Calculated properties

We ran PBE0 on MoNiO$_6$Sr$_2$ [I4/m] and found that its theoretical largest spacing between adjacent energy levels near the Fermi level is 3.800 eV, its theoretical highest occupied to lowest unoccupied eigenvalue gap is 3.800 eV and its max. atomic spin moment m$_s$ is 1.724 μ_B. Experimentally, it has an ordered moment of 1.88 μB (for Ni, 20 K, neutron powder diffraction). Experimentally, MoNiO6Sr2 (I4/m) has a band gap of 2.1 eV (nanostructure, optical absorption).